Task: estimate the hybrid DFT (HSE06) result for Li3BiO4 (#13).
Answer: formation energy per atom -1.57 eV/atom

Q: What does DFT (PBEsol) give for RbTaP2O8 (C2/m) (+0.5% uniaxial strain along [001]) (remark: doubtful)?
A: The hole effective mass (harmonic mean over directions) is 3.294 m_0.

Task: estimate the DFT (PBEsol) result for tetragonal AGS (under biaxial strain of -0.8% in the (100) plane).
Answer: hole effective mass (harmonic mean over directions) 0.358 m_0, energy relative to the unstrained structure 0.618 meV per atom and half-trace of the in-plane stress tensor (compression negative) -0.529 GPa

Q: What does DFT (r2SCAN) give for SmAu2Ge2 (#139)?
A: The formation energy per atom is -0.58 eV/atom.

Q: What does SevenNet-l3i5 (machine-learned potential) give for Fe5PtNi6 (#71)?
A: The isotropic shear modulus μ (Hill approximation) is 62.67 GPa, the VRH-averaged elastic modulus E is 169.4 GPa, the polycrystalline Poisson's ratio ν (Hill average) is 0.352, the polycrystalline P-wave velocity is 5.262 km s⁻¹, the transverse wave speed cT in a polycrystalline solid is 2.517 km s⁻¹ and the Debye temperature (elastic) is 372.7 K.

Task: estimate the hybrid DFT (HSE06) result for VPbO2 (#166) (↑↑↓↓ spin order).
Answer: mean density of states in a window of roughly ±0.4 eV centred on EF 0.270 states/eV per atom and largest atomic spin magnetic moment 1.506 μB

Q: What does DFT (r2SCAN) give for Ga4BPAs4 (Imm2) (-1% biaxial strain in the (100) plane)?
A: The mean atomic volume is 20.0 A^3/atom.

Task: estimate the BLYP result for La2Ir3RhGe4 (P-4m2) (remark: doubtful: the k-mesh, or the interpolation on it, may be too coarse).
Answer: mean density of states in a window of roughly ±0.2 eV centred on EF 0.570 states/eV per atom

Task: estimate the DFT (PBEsol) result for CoPtNiSi6 (#156).
Answer: formation energy per atom -0.52 eV/atom

Q: What does RPA@r²SCAN give for AlB2-type scandium diboride (#191)?
A: The formation energy per atom is -0.88 eV/atom.
In experiments on it, the formation enthalpy is -63.3 kcal/mol (298 K).

Task: estimate the rVV10 result for TaS3 (tantalum trisulfide) (#11).
Answer: mean atomic volume 18.8 A^3/atom
Experiment gives TaS3 (C2/m) a volume of 19.46 Å³/atom (293 K, diffraction).

Q: What does evGW0@r²SCAN give for Ag2ZnSiSSe3 (Cm) (-2.4% biaxial strain in the (001) plane)?
A: The computed minimum direct band gap is 2.010 eV.

Task: estimate the MS-B86bl result for Pb3BeS4 (#123).
Answer: computed bandgap 0.46 eV

Q: What does DFT (PBEsol) give for Mn2PdFe9 (#123)?
A: The mean density of states in a window of roughly ±0.4 eV centred on EF is 1.231 states/eV per atom, the spin polarization near the Fermi level is 15.86 % and the largest atomic spin magnetic moment is 2.477 μB.

Q: What does DFT-LDA give for B2 TiIr (8 GPa) (remark: doubtful)?
A: The average vF is 2.981 10⁵ m/s.

Q: What does DFT (PBEsol) give for Ti4AuZn3 (#123) (remark: without LO-TO splitting)?
A: The ω_max(Γ) is 248 1/cm.

Q: What does vdW-DF-C09 give for La2TaNbO8 (#5)?
A: The hole effective mass (harmonic mean over directions) is 1.998 m_0.

Task: estimate the DFT (r2SCAN) result for Ta3Pb (I-42m) (-4.5% biaxial strain in the (110) plane).
Answer: mean density of states in a window of roughly ±0.4 eV centred on EF 0.649 states/eV per atom, energy relative to the unstrained structure 52.63 meV per atom and half-trace of the in-plane stress tensor (compression negative) -6.657 GPa

Q: What does rev-vdW-DF2 give for W2MoS4Te2 (P3m1)?
A: The formation energy per atom is -0.65 eV/atom.

Task: estimate the MS1 result for Ba2IrZnO6 (#225) (remark: doubtful: it includes the strain energy of another functional's geometry).
Answer: formation energy per atom -1.82 eV/atom

Task: estimate the DFT (r2SCAN) result for CaZrPb2O6 (F-43m).
Answer: absorption edge at α = 10 μm⁻¹ 3.966 eV, reflectance at 589 nm 16.90 %, refractive index n (λ = 589 nm) 2.396, optical extinction coefficient at a wavelength of 589 nm 0.000, refractive index n (λ = 193 nm) 2.192 and optical extinction coefficient at a wavelength of 193 nm 1.385

Task: estimate the hybrid DFT (HSE06) result for 2H-strontium nickelate (+3% axial strain along [1-100] at fixed cross-section) (remark: doubtful).
Answer: electron effective mass m* 1.35 m_0

Q: What does LDA (VWN) give for RbFeI3 (P63/mmc) (spins up-down-up-down)?
A: The mean density of states in a window of roughly ±0.4 eV centred on EF is 0.830 states/eV per atom, the largest atomic spin magnetic moment is 3.230 μB and the energy difference E − E(ferromagnetic start) is 59.30 meV per Fe atom.

Task: estimate the DFT (PBEsol) result for Cu3BrI2 (#44).
Answer: lowest zone-centre optic mode frequency (negative when imaginary) 43.55 1/cm